Simulation summary

Task: estimate the r2SCAN result for the (2 2 1) orthorhombic Fe3Co5 surface in #65.
Answer: work function Φ 4.87 eV

Task: estimate the G0W0@r2SCAN result for cubic ZnTa2N4 in #227.
Answer: offset of the lowest direct bandgap above the fundamental bandgap in one-shot GW before excitonic corrections 0.00 eV

Task: estimate the r2SCAN+rVV10 result for the (0 0 1) tetragonal Rb2CaCl4 surface in #139.
Answer: surface energy σ 0.19 J/m²

Experimentally, HoCrO3 (Pnma) has a band gap of 3.29 eV (powder, UV-Vis diffuse reflectance).
Task: estimate the HSE06 result for perovskite holmium chromite (remark: 4f levels left out).
Answer: calculated electronic band gap 4.43 eV

Q: What does r2SCAN+rVV10 give for rhombohedral Mg3Ga2Se6 in #146?
A: The atomic volume is 26.1 Å³ per atom.

Q: What does r2SCAN+U give for the (1 0 0) orthorhombic NaDyTi2O6 surface in #31?
A: The surface energy σ is 1.32 J/m².

Q: What does HSE06 give for beta-Ca3Al2N4?
A: The calculated minimum vertical gap between the valence and conduction bands is 3.75 eV.

Q: What does r2SCAN give for orthorhombic DyPtAl in #62?
A: The atomic volume is 19.4 Å³ per atom.

Task: estimate the r2SCAN+U+rVV10 result for cubic MgMo2O4 in #227.
Answer: atomic volume 12.0 Å³ per atom

Q: What does r2SCAN give for the (10-10) hexagonal LaVGe3 surface in #194?
A: The surface energy σ is 1.22 J/m².

Task: estimate the r2SCAN result for trigonal FeCo3Al2 in #164.
Answer: mass density 7.02 g/cc, energy relative to competing phases 26 meV/atom, cohesive energy per atom 4.75 eV atom⁻¹ and density of states at the Fermi energy 0.34 per eV per atom

Q: What does r2SCAN+U give for the (0 0 1) tetragonal Mg4VO5 surface in #87?
A: The surface energy σ is 1.15 J/m².

Task: estimate the r2SCAN result for tetragonal manganese distannide (MnSn2) in #140.
Answer: mass density 7.65 g/cc, energy relative to competing phases 48 meV/atom, cohesive energy per atom 3.21 eV atom⁻¹ and density of states at the Fermi energy 0.36 per eV per atom

Task: estimate the r2SCAN result for orthorhombic barium hydroxybromide (Ba(OH)Br) in #62.
Answer: shear modulus of elasticity 11 GPa and modulus of elasticity 29 GPa

Q: What does r2SCAN+rVV10 give for thiospinel magnesium thiochromite?
A: The mass density is 3.26 g/cc, the energy relative to competing phases is -12 meV/atom and the cohesive energy per atom is 4.34 eV atom⁻¹.

Q: What does HSE06 give for rhombohedral CaCrF6 in #148?
A: The maximum local moment m_max is 1.62 μ_B and the net magnetization is 0.00 T.

Q: What does r2SCAN give for hexagonal In2Bi in #194?
A: The shear modulus of elasticity is 6 GPa and the modulus of elasticity is 17 GPa.

Task: estimate the r2SCAN+rVV10 result for triclinic ScSbS4 in #2.
Answer: atomic volume 24.1 Å³ per atom

Q: What does r2SCAN+DMFT at 600 K, paramagnetic give for A-site-ordered perovskite calcium copper titanate?
A: The max. local √⟨m_z²⟩ (DMFT) is 0.92 μ_B and the largest long-lived local moment of the paramagnet along a single axis from dynamical mean-field theory is 0.81 μ_B.

Task: estimate the r2SCAN+rVV10 result for cubic In8Bi7Sb in #216.
Answer: mass density 6.94 g/cc, energy relative to competing phases 2 meV/atom, cohesive energy per atom 2.67 eV atom⁻¹ and density of states at the Fermi energy 0.02 per eV per atom

Task: estimate the TASK result for monoclinic YTiO3F in #12.
Answer: TASK-calculated energy separation between the lowest direct gap and the fundamental gap 0.10 eV

Task: estimate the r2SCAN+rVV10 result for hexagonal BaIr2In3 in #191.
Answer: net magnetic moment μ 0.00 Bohr magnetons per atom

Task: estimate the r2SCAN+rVV10 result for tetragonal Cd4ZnTe5 in #82.
Answer: net magnetic moment μ 0.00 Bohr magnetons per atom

Task: estimate the diffusion Monte Carlo on cohesion (with LDA's fixed nodes, against r2SCAN+rVV10) result for Ca(OH)2 in P21/c.
Answer: ΔE_coh (DMC − DFT) -0.15 eV atom⁻¹